First-principles data

Task: estimate the DFT (PBEsol) result for Ga$_4$InRhY (#123).
Answer: bulk modulus K 95 GPa

Task: estimate the PET-MAD-S 1.6 (machine-learned potential) result for SSiTe (#24).
Answer: direction-averaged lattice contribution to the thermal conductivity at room temperature 3.671 W m-1 K-1 and lattice thermal conductivity (κ$_{xx}$ + κ$_{yy}$ + κ$_{zz}$)/3 at room temperature with one isotope per element 3.763 W m-1 K-1

Task: estimate the hybrid DFT (HSE06) result for CdHg3SSeTe2 (Cm, No. 8).
Answer: calculated minimum vertical band gap 0.295 eV and direction-averaged hole mass m$_h$ (harmonic mean) 0.079 m₀

Task: estimate the AM05 result for Bi$_3$Br$_2$Ca$_6$I (#12).
Answer: direction-averaged hole mass m$_h$ (harmonic mean) 0.332 m₀

Q: What does BLYP give for Ca2BiSbO6 (C2/m) (remark: doubtful: it includes the strain energy of another functional's geometry)?
A: The heat of formation is -2.09 eV atom⁻¹.

Task: estimate the PBEsol+DMFT result for CrNNb (#129) (+1% [001] uniaxial strain).
Answer: max. long-lived d moment (PM state) 0.088 μB, maximum instantaneous local moment of a d shell 1.918 μB and quasiparticle mass enhancement factor m*/m$_b$ 1.222

Task: estimate the DFT (PBEsol) result for NaCl-type indium monotelluride (-3% [111] uniaxial strain).
Answer: mean atomic volume 29.0 Å³/atom
Measurements on unstrained InTe (Fm-3m) find a volume of 29.22 Å³/atom (diffraction).

Q: What does rVV10 give for S$_5$Se$_5$Sn$_2$Zr$_3$ (#156)?
A: The heat of formation is -1.06 eV atom⁻¹.

Task: estimate the MVS result for cadmium metastannate (#12) (remark: doubtful).
Answer: direction-averaged hole mass m$_h$ (harmonic mean) 1.681 m₀

Q: What does GLLB-SC give for HgNa$_2$O$_2$ (#139) (-1% [100] uniaxial strain)?
A: The calculated minimum vertical band gap is 4.058 eV.

Task: estimate the r2SCAN+D3(BJ)-ATM result for N$_3$O$_4$Si$_2$Y$_3$ (#119) (remark: doubtful: it includes the strain energy of another functional's geometry).
Answer: heat of formation -2.56 eV atom⁻¹

Q: What does r2SCAN+rVV10 give for TiSn2S4Se2 (P-3m1)?
A: The mean atomic volume is 23.0 Å³/atom.

Task: estimate the hybrid DFT (HSE06) result for fluorite-type PtSn2 (Fm-3m) (remark: doubtful).
Answer: average DOS within approximately ±0.4 eV of the Fermi level 0.365 states/eV per atom

Q: What does DFT (PBEsol) give for CrRuTaZr (#99)?
A: The lowest optical phonon frequency at Γ (imaginary shown as negative) is 107.0 1/cm.

Q: What does mTASK give for Cd$_2$MgSTe$_3$Zn (#38)?
A: The direction-averaged hole mass m$_h$ (harmonic mean) is 0.369 m₀.

Q: What does PET-OMAD-S (machine-learned potential) give for fluorite calcium fluoride (shear strain of +2.25% between the [001] and [110] directions)?
A: The direction-averaged lattice contribution to the thermal conductivity at room temperature is 8.630 W m-1 K-1 and the lattice thermal conductivity (κ$_{xx}$ + κ$_{yy}$ + κ$_{zz}$)/3 at room temperature with one isotope per element is 8.670 W m-1 K-1.
Measurements on unstrained CaF2 (fluorite, Fm-3m) find a thermal conductivity of 9.5 W/(m K) (298 K, natural).

Q: What does rVV10 give for alpha-oxygen (O)?
A: The calculated band gap is 1.49 eV.

Q: What does DFT (r2SCAN) give for SrZnCuGe2 (I-4m2)?
A: The average DOS within approximately ±0.2 eV of the Fermi level is 0.217 states/eV per atom, the ħω_p (directional average) is 4.735 eV, the intraband plasma energy for polarisation parallel to the basal plane is 5.013 eV, the unscreened plasma frequency along c is 4.123 eV, the direction-averaged resistivity scaling figure of merit (ρ$_{0λ}$) is 19.41 10⁻¹⁶ Ω m² and the basal-plane resistivity scaling figure of merit (ρ$_{0λ}$) is 17.86 10⁻¹⁶ Ω m².

Q: What does DFT-LDA give for tantalum diselenide (#166)?
A: The average DOS within approximately ±0.2 eV of the Fermi level is 0.564 states/eV per atom and the mean Fermi velocity ⟨v$_F$⟩ is 4.807 10⁵ m/s.

Task: estimate the DFT (PBEsol) result for BaSbY (#129) (lattice parameters set to BaCaSb values) (remark: doubtful).
Answer: unscreened plasma frequency along c 2.285 eV

Q: What does DD-r2SCANH give for niobia (#12) (+1.6% [100] uniaxial strain)?
A: The calculated minimum vertical band gap is 5.261 eV.
Measurements on unstrained Nb2O5 (orthorhombic, Pbam) find a band gap of 3.5 eV.

Q: What does AM05 give for BeZnTe2 (Pmn21) (remark: doubtful: it includes the strain energy of another functional's geometry)?
A: The heat of formation is -0.35 eV atom⁻¹.

Task: estimate the PET-OMAD-S (machine-learned potential) result for HgSeTe$_4$Zn$_4$ (#8) (+1.5% equibiaxial strain in (001), other strain components zero) (remark: without LO-TO splitting).
Answer: highest phonon wavenumber at q = 0 (without LO–TO splitting) 198 1/cm

Q: What does hybrid DFT (HSE06) give for N$_2$TaV (#150)?
A: The mean atomic volume is 10.2 Å³/atom.

Q: What does DFT (PBEsol) give for YAu2 (I4/mmm)?
A: The elastic stiffness c13 is 86.40 GPa, the elastic stiffness c33 is 223.0 GPa, the elastic stiffness c44 is 39.12 GPa, the ν$_H$ is 0.335, the longitudinal wave velocity of the polycrystalline aggregate is 3.605 km s⁻¹ and the transverse wave speed c$_T$ in a polycrystalline solid is 1.795 km s⁻¹.

Task: estimate the DFT (r2SCAN) result for AlIrMgTi (#216) (+2.4% equibiaxial strain in (001), other strain components zero).
Answer: calculated band gap 1.07 eV

Q: What does DFT (r2SCAN) give for Ba2PbSnSe3S (Pm) (on the lattice of Ba2CaSnSe3S)?
A: The calculated minimum vertical band gap is 1.602 eV.

Q: What does hybrid DFT (HSE06) give for MgScSi2 (P4/mmm) (on the lattice of MgScGe2) (remark: without LO-TO splitting)?
A: The highest phonon wavenumber at q = 0 (without LO–TO splitting) is 277 1/cm.

Task: estimate the TM result for PtSi2 (Pnnm).
Answer: heat of formation -0.46 eV atom⁻¹

Task: estimate the PBEsol0+SOC result for Cd$_2$CsP$_2$Rb (#99).
Answer: calculated band gap 1.78 eV

Q: What does DFT (PBEsol) give for Ba$_3$SSe$_2$ (#164)?
A: The bulk modulus K is 42 GPa.

Q: What does hybrid DFT (HSE06) give for D022 Ni$_3$V (-1.5% equibiaxial strain in (001))?
A: The lowest optical phonon frequency at Γ (imaginary shown as negative) is 210.5 1/cm.